We ran PET-MAD-S 1.6 (machine-learned potential) on Mo (molybdenum) (space group No. 225) and found that its mean atomic volume is 16.0 A^3/atom. Experiment gives Mo (Im-3m) a volume of 15.57 Å³/atom (diffraction).
When AlSc2BN4 (space group No. 6) is calculated with PBEsol, the mean atomic volume is 9.8 A^3/atom.
We ran PBEsol on CdZn3 (space group Pmm2) (+0.8% uniaxial strain along [010]) (remark: doubtful: it relaxed to a cell whose proportions differ from the given one's by over 8%) and found that its mean atomic volume is 15.3 A^3/atom.
We ran MACE-MPA-0 (machine-learned potential) on NaCl-type lithium bromide and found that its mean atomic volume is 21.1 A^3/atom. In the lab, LiBr (Fm-3m) shows a volume of 20.81 Å³/atom (diffraction).